Computed values

Q: What does r²SCAN+rVV10 give for rhombohedral K3SbSeS3 in R3c, no. 161?
A: The magnitude of the S quadrupole coupling constant is 33.3 MHz and the highest-frequency S NQR line is 16.6 MHz.

Task: estimate the r²SCAN result for tetragonal CrWTa2 in P4/mmm, no. 123.
Answer: zz component of the W electric-field-gradient tensor in its principal axis system 1.57 ×10²¹ V/m², EFG asymmetry parameter η at the W site 0.00, zz component of the Cr electric-field-gradient tensor in its principal axis system -0.50 ×10²¹ V/m², EFG asymmetry parameter η at the Cr site 0.00, magnitude of the Cr quadrupole coupling constant 1.80 MHz and highest-frequency Cr NQR line 0.898 MHz

Task: estimate the r²SCAN+rVV10 result for tetragonal CdCs2Br2F2 in I4/mmm, no. 139.
Answer: electron mass m* in the basal (ab) plane 0.60 m₀ and electron m* (∥ c) 0.30 m₀

Task: estimate the r²SCAN+rVV10 result for CsKAuSb in P21/m.
Answer: volume per atom 36.6 Å³ per atom

Task: estimate the r²SCAN result for Mn4Co3Rh in I4/mmm.
Answer: mean Mn Bader volume 10.5 Å³, mean Co Bader volume 12.6 Å³ and mean Rh Bader volume 16.9 Å³

Q: What does r²SCAN give for tetragonal Pd12ZrMg3 in P4/mmm, no. 123?
A: The zz component of the Zr electric-field-gradient tensor in its principal axis system is -0.61 ×10²¹ V/m², the EFG asymmetry parameter η at the Zr site is 0.00, the magnitude of the Zr quadrupole coupling constant is 2.58 MHz and the highest-frequency Zr NQR line is 0.775 MHz.

Task: estimate the r²SCAN result for monoclinic ZnMgAgF6 in C2/c, no. 15.
Answer: largest sphere-integrated spin magnetic moment 0.60 μB and stabilization energy of the best altermagnetic state over the best competing magnetic state -1.2 meV per magnetic atom

Q: What does r²SCAN+rVV10 give for triclinic C18H14FNO3S in P-1, no. 2?
A: The magnitude of the S quadrupole coupling constant is 5.87 MHz, the highest-frequency S NQR line is 3.02 MHz, the zz component of the F electric-field-gradient tensor in its principal axis system is 27.4 ×10²¹ V/m² and the EFG asymmetry parameter η at the F site is 0.18.

Q: What does r²SCAN give for GaV2S4 in Imm2?
A: The free-carrier plasma frequency is 0.66 eV, the √⟨v_F²⟩ is 1.30 ×10⁵ m/s, the ρλ is 168 ×10⁻¹⁶ Ω m², the lowest free-carrier plasma energy is 0.55 eV, the largest principal plasma frequency is 0.83 eV and the figure of merit ρλ along the optimal transport axis is 117 ×10⁻¹⁶ Ω m².

Q: What does r²SCAN give for orthorhombic Zn6Au6Sc in Immm, no. 71?
A: The volume per atom is 16.3 Å³ per atom.

Q: What does r²SCAN give for monoclinic Ti2RhS4 in C2/m, no. 12?
A: The L* (CIELAB colour) is 70, the CIELAB a* (+ red, − green) is 6, the CIELAB b* is 8 and the chroma (C*ab) is 10.

Q: What does r²SCAN+rVV10 give for orthorhombic C6H12BNO6 in C2221, no. 20?
A: The ΔHf is -0.75 eV/atom.

Q: What does r²SCAN give for orthorhombic RuLu3O7 in Amm2, no. 38?
A: The dE_g/dP is -3.5 meV/GPa, the calculated band gap volume deformation potential is 0.49 eV, the calculated logarithmic volume derivative of the minimum direct bandgap is 0.46 eV, the logarithmic volume derivative of the magnetic moment is 0.03 and the modulus of hydrostatic compression is 141 GPa.

Task: estimate the r²SCAN+U result for FrMgNiF6 in Imma.
Answer: volume per atom 14.8 Å³ per atom

Task: estimate the r²SCAN result for hexagonal Ga2InNi3 in P6/mmm, no. 191.
Answer: N(EF) 0.45 per eV per atom

Task: estimate the r²SCAN result for YNi3Ga2 in Cmmm.
Answer: volume per atom 14.6 Å³ per atom
Measurements on YNi3Ga2 (P6/mmm) find a volume of 14.99 Å³/atom (diffraction).

Task: estimate the r²SCAN result for ScFeIr in Imma.
Answer: elastic stiffness C11 247 GPa, elastic stiffness C12 88.9 GPa, elastic stiffness C13 151 GPa, elastic stiffness C22 332 GPa, elastic stiffness C23 117 GPa and elastic stiffness C33 254 GPa

Task: estimate the r²SCAN result for cubic PbEuLi2 in Fm-3m, no. 225.
Answer: minimum lithium–europium bond distance d_min 3.08 Å and minimum lithium–lead bond distance d_min 3.08 Å

Q: What does r²SCAN give for Mg3IrPd2 in Cmmm?
A: The (ρλ)_max (worst transport axis) is 16.9 ×10⁻¹⁶ Ω m².

Q: What does r²SCAN give for orthorhombic CrScSi in Pnma, no. 62?
A: The ΔHf is -0.57 eV/atom.

Task: estimate the r²SCAN + SOC result for rhombohedral In2ScFeO6 in R3, no. 146.
Answer: MAE density 0.058 MJ/m³ and E_MAE 0.043 meV per magnetic atom

Q: What does r²SCAN give for trigonal Cs2SeF6 in P-3m1, no. 164?
A: The mean Cs Bader volume is 33.5 Å³, the mean Se Bader volume is 9.6 Å³ and the mean F Bader volume is 15.8 Å³.

Task: estimate the r²SCAN result for orthorhombic Pt2Pd3Co3 in Cmmm, no. 65.
Answer: μ_0M_s 0.84 T and spin polarization at the Fermi level -43 %

Q: What does r²SCAN give for cubic Sn12Pt4Y in Im-3, no. 204?
A: The minimum platinum–tin bond distance d_min is 2.66 Å and the minimum yttrium–tin bond distance d_min is 3.56 Å.